DFT results

[HSE] ScInN2 [P-3m1]: computed band gap = 1.78 eV
[LAK] Nb₆AsP₅ [C2], +3% uniaxial strain along [100], other dimensions held: computed band gap = 0.00 eV
[HSE06@PBE] SbRb₃ [Fm3̄m], on the lattice of SbK3: computed band gap = 1.56 eV [measured: unstrained SbRb3 (β, Fm-3m): band gap = 1.0 eV]
[GLLB-SC] CaBe2CS [P3m1]: computed band gap = 2.44 eV
[r2SCAN+D4] Cd₄Se₃S [P4̄3m]: computed band gap = 1.14 eV
[GGA-PBEsol] cubic perovskite BaMoO₃, +3% biaxial strain in the (110) plane, other dimensions held: computed band gap = 0.00 eV
[HSE06@PBE] GeSb₂S₂Te₂, two-dimensional crystal, +0.8% biaxial strain in its plane: computed band gap = 1.31 eV
[PBE0@PBE] LaLuO3 [P3m1], +2% uniaxial strain along [0001] (remark: doubtful: the k-points may have missed a band edge, or a crossing of bands): computed band gap = 6.79 eV [measured: LaLuO3 (Pnma): optical gap = 5.6 eV (at an unstated temperature, on a single crystal)]
[rSCAN] ZrWSn₂S₄ [P6̄m2], +1.5% biaxial strain in the (0001) plane: computed band gap = 0.00 eV
[optB88-vdW] MoSeTe [P6̄m2]: computed band gap = 0.54 eV
[rev-vdW-DF2] HfPtS₄ [P2/m], -1.2% biaxial strain in the (100) plane: computed band gap = 0.63 eV
[PBE0] Ga3B2N5 [I-4m2]: computed band gap = 5.03 eV
[HSE06@PBE] Cd₈S₇Se [P3m1]: computed band gap = 1.63 eV
[HSE06@PBE] K₄SbTaO₆ [P3], -1.5% uniaxial strain along [0001]: computed band gap = 4.28 eV
[GGA-PBE] Ge₂O₃ [P2₁/c]: computed band gap = 1.80 eV
[r²SCAN] CdMn₃Te₄ [P3̄m1]: computed band gap = 0.00 eV
[GGA-PBEsol] NiCrO₄ [Cmcm], -1% uniaxial strain along [100]: computed band gap = 0.00 eV
[PBE0@PBE] MgZn3O4 [P3m1], -3% uniaxial strain along [0001], other dimensions held: computed band gap = 3.85 eV [measured: Mg0.25Zn0.75O (alloy, wurtzite, P63mc): band gap = 3.8 eV (film, 300 K, optical absorption)]
[GGA-PBE] SnGe₃S₂Se₂ [Imm2], at 1 GPa: computed band gap = 0.37 eV
[PBE+D3(BJ)] Ag₂MnSiO₄ [P3̄m1]: computed band gap = 0.00 eV
[HSE06@PBE] GeSb₂Te₄, two-dimensional crystal: computed band gap = 0.69 eV
[HSEsol] InNbO₄ [Cmmm], on the lattice of BiNbO4: computed band gap = 2.99 eV
[r²SCAN] Sc2GeSi [Amm2]: computed band gap = 0.00 eV
[GW (G0W0@PBE)] Ga₂AlP₃ [I4̄m2], at 4 GPa: computed band gap = 2.19 eV
[GGA-PBE] Li₆CdO₄ [P4₂/nmc]: computed band gap = 2.76 eV
[LAK] RbSn2AsBr2 [P-6m2], +2.25% shear strain between [1-100] and [11-20] (remark: doubtful: so small a gap may close between the k-points): computed band gap = 0.06 eV
[WC] 3C-SiC [F4̄3m], +2.4% uniaxial strain along [001]: computed band gap = 1.13 eV [measured: unstrained SiC (β (cubic, 3C), F-43m): band gap = 2.3 eV]
[SCAN] TiCr₂ [P6₃/mmc], on the lattice of HfCr2: computed band gap = 0.00 eV
[GGA-PBEsol] Nb₂CrFe [P4/mmm]: computed band gap = 0.00 eV
[DFT-LDA] KInHf₂Se₆ [Amm2]: computed band gap = 0.00 eV
[r2SCANh] rutile-type CoF₂, on the lattice of MnF2: computed band gap = 3.88 eV
[GGA-PBE] In₂GaScN₄ [I4̄]: computed band gap = 1.75 eV